{"formula": "K4TeI2", "sg": "P4_122", "case": "compare: mixture", "xc": "DFT (LDA)", "computed LDA band gap [eV]": 1.68}
{"formula": "zinc-blende InSb", "sg": "F-43m", "xc": "DFT-r2SCAN", "volume [Å^3/atom]": 35, "measured": "volume 33.98 Å³/atom (diffraction)"}
{"formula": "MnCoP", "sg": "Pnma", "case": "transition: Curie", "xc": "PBE force theorem, Monte Carlo", "force-theorem Curie point [K]": 845, "measured": "Curie temperature 583 K"}
{"formula": "CuMnTeO6", "sg": "Pnn2", "case": "element: Li", "xc": "r²SCAN+U", "average Li intercalation voltage [V]": 3.58, "Li insertion capacity [mAh/g]": 77}
{"formula": "LiCaBi", "sg": "Pnma", "xc": "DFT-PBE", "computed energy band gap [eV]": 0.6}
{"formula": "Ca2Pt2Ge", "sg": "Immm", "xc": "DFT-PBE", "total magnetic moment per atom [μ_B/atom]": 0.0}
{"formula": "Cs4K2Os2O11", "sg": "Amm2", "xc": "the learned potential PET-MAD, at its own relaxed structure and not DFT's", "MLIP-relaxed volume [Å^3/atom]": 19.43, "formation energy (MLIP relaxation, no DFT) [eV atom⁻¹]": -1.555, "distance to the convex hull for the structure optimised solely with a machine-learnt potential [meV atom⁻¹]": -61}
{"formula": "NaBa2TcH6", "sg": "Fm-3m", "xc": "DFT-r2SCAN", "total magnetic moment per atom [μ_B/atom]": 0.0}
{"formula": "KAgFe2Te4", "sg": "P2", "xc": "DFT-r2SCAN", "maximum magnetic moment on an individual atom [μ_B]": 3.42, "μ_0M_s [T]": 0.00, "min(E_non-FM) − EFM [meV per magnetic atom]": -303}
{"formula": "NaLiBa2F6", "sg": "R-3", "xc": "DFT-HSE06", "computed minimum direct band gap [eV]": 8.91}
{"formula": "Y3Np2Au2In4", "sg": "Pbam", "xc": "DFT-PBEsol", "mass density [g cm⁻³]": 10.26, "total DOS at the Fermi energy [per eV per atom]": 1.35}
{"formula": "RuIF5", "sg": "P-1", "xc": "r²SCAN+rVV10", "computed energy band gap [eV]": 1.1}
{"formula": "RbTlSe2", "sg": "R-3m", "xc": "r²SCAN+rVV10", "total magnetic moment per atom [μ_B/atom]": 0.0}
{"formula": "YTl2", "sg": "Imma", "xc": "DFT-r2SCAN", "volume [Å^3/atom]": 27}
{"formula": "CsMo3Te6", "sg": "P21/m", "xc": "r²SCAN+rVV10", "remark": "the magnetic order is undecided", "maximum magnetic moment on an individual atom [μ_B]": 0.16, "μ_0M_s [T]": 0.01, "absolute spin polarisation at the Fermi level [%]": 29, "min(E_non-FM) − EFM [meV per magnetic atom]": 0.0}
{"formula": "Na3GaP2", "sg": "Ibam", "xc": "DFT-r2SCAN", "mass density [g cm⁻³]": 2.46, "decomposition energy (negative if stable) [meV atom⁻¹]": -2, "cohesive energy [eV atom⁻¹]": 2.68}
{"formula": "ZnWO4", "sg": "F-43m", "xc": "DFT-r2SCAN", "mass density [g cm⁻³]": 3.37, "decomposition energy (negative if stable) [meV atom⁻¹]": 83, "cohesive energy [eV atom⁻¹]": 5.53, "measured": "ZnWO4 (sanmartinite (wolframite type), P2/c): density 7.872 g/cm³ (298 K, X-ray density, X-ray diffraction)"}
{"formula": "NaBaIrH6", "sg": "F-43m", "xc": "DFT-r2SCAN", "formation energy per atom [eV atom⁻¹]": -0.6}
{"formula": "(SCl2)(POCl3)", "sg": "P21/m", "xc": "r²SCAN+D4", "volume [Å^3/atom]": 27}
{"formula": "Sr2MnOsO6", "sg": "I4/m", "xc": "DFT-r2SCAN", "total magnetic moment per atom [μ_B/atom]": 0.0}
{"formula": "KNa(N3)2", "sg": "P2/m", "xc": "PBE0", "total magnetic moment per atom [μ_B/atom]": 0.0}
{"formula": "AgIn3Sb2Te2", "sg": "Cm", "xc": "r²SCAN+rVV10", "mass density [g cm⁻³]": 5.77, "decomposition energy (negative if stable) [meV atom⁻¹]": 34, "cohesive energy [eV atom⁻¹]": 2.95}
{"formula": "CdV2O5", "sg": "Pmmn", "xc": "r²SCAN+rVV10", "volume [Å^3/atom]": 12}
{"formula": "BiI3-type CrCl3", "case": "double counting: following, kelvin: 600", "xc": "PBEsol+DMFT at 600 K", "proportion of states on the magnetic ions at that gap's poorer edge [%]": 68}